First-principles data

crystal & symmetry & functional & result & lab value \\
\hline
rhombohedral Al8YBa3 & R3m & r2SCAN & average volume of barium atoms by Bader partitioning 25.7 Å^3; average volume of yttrium atoms by Bader partitioning 19.0 Å^3; average volume of aluminum atoms by Bader partitioning 24.1 Å^3 & - \\
tetragonal AmCuOSe & P4/nmm & r2SCAN & real part of the relative permittivity at 633 nm 7.0; absorptive part ε2 of the complex permittivity for 633 nm light 1.0 & - \\
tetragonal PdNiBa2N & P4/mmm & r2SCAN & ρλ figure of merit along the worst transport axis 70.3 ×10⁻¹⁶ Ω m² & - \\
rhombohedral BaFe3C4O12 & R3 & r²SCAN+U & electron DOS effective mass 8.7 mₑ; conduction-band effective DOS at 300 K 6.4e+20 cm^-3; spacing of the two lowest conduction bands in the spin channel of the CBM 0.02 eV; effective hole mass for density of states calculations 24 mₑ; NV (300 K) 2.9e+21 cm^-3; splitting between the top valence band and the next same-spin band 0.01 eV & - \\
alpha-strontium germanate & - & r2SCAN & average volume of strontium atoms by Bader partitioning 17.2 Å^3; average volume of germanium atoms by Bader partitioning 8.8 Å^3; average volume of oxygen atoms by Bader partitioning 17.6 Å^3 & - \\
monoclinic TaSbSe4 & C2/m & r²SCAN+rVV10 & absorption cross section per unit volume of a small sphere in water from 400 to 700 nm 13 μm²/μm³; absorption cross section per unit volume of a small sphere in water from 700 to 1350 nm 4.1 μm²/μm³ & - \\
Ni2Bi3 & R-3c & r2SCAN & L* (CIELAB colour) 83; color coordinate a* 1; yellowness (b*) -2; colour coordinate C* (CIELAB) 2 & - \\
monoclinic PuP2IO8 & C2/m & r2SCAN & magnetic moment 0.00 μ_B/atom & - \\
Ti2VMo5 & I4/mmm & r2SCAN & L* (CIELAB colour) 82; color coordinate a* -1; yellowness (b*) 2; colour coordinate C* (CIELAB) 2 & - \\
monoclinic RuMgO4 & P2/c & r2SCAN & elastic constant C44 71.5 GPa; elastic constant C55 85.4 GPa; elastic constant C66 64.0 GPa; elastic constant C15 21.6 GPa; elastic constant C25 -8.0 GPa; elastic constant C35 14.5 GPa & - \\
CuMn2O4 & Imma & r²SCAN+U & calculated direct gap Eg^dir 0.76 eV & - \\
Ra3Sb2S8 & P-3m1 & r²SCAN+rVV10 & main component Vzz of the EFG tensor at Sb -0.45 ×10²¹ V/m²; EFG asymmetry parameter η at the Sb site 0.00; magnitude of e²qQ/h at the Sb site 5.89 MHz; highest nuclear quadrupole resonance frequency of antimony 1.77 MHz & - \\
CsCoNpS3 & Cmcm & r²SCAN+rVV10 & average volume of cesium atoms by Bader partitioning 35.8 Å^3; average volume of cobalt atoms by Bader partitioning 13.4 Å^3; average volume of neptunium atoms by Bader partitioning 18.9 Å^3; average volume of sulfur atoms by Bader partitioning 29.2 Å^3 & - \\
Hf4Mn3Ru & P4/mmm & r2SCAN & logarithmic volume derivative of the magnetic moment 0.21; bulk modulus under hydrostatic loading 144 GPa & - \\
triclinic Mo3CuNa4O12 & P-1 & r²SCAN+U & atomic volume 14.2 Å³/atom & volume 14.29 Å³/atom (diffraction) \\
orthorhombic GaRhYLa & Amm2 & r2SCAN & Im ε_inter at ħω = 0.5 eV 39; Im ε_inter at ħω = 0.75 eV 27; Im ε_inter at ħω = 1 eV 22; Im ε_inter at ħω = 1.25 eV 32; Im ε_inter at ħω = 1.5 eV 25; Im ε_inter at ħω = 2 eV 18 & - \\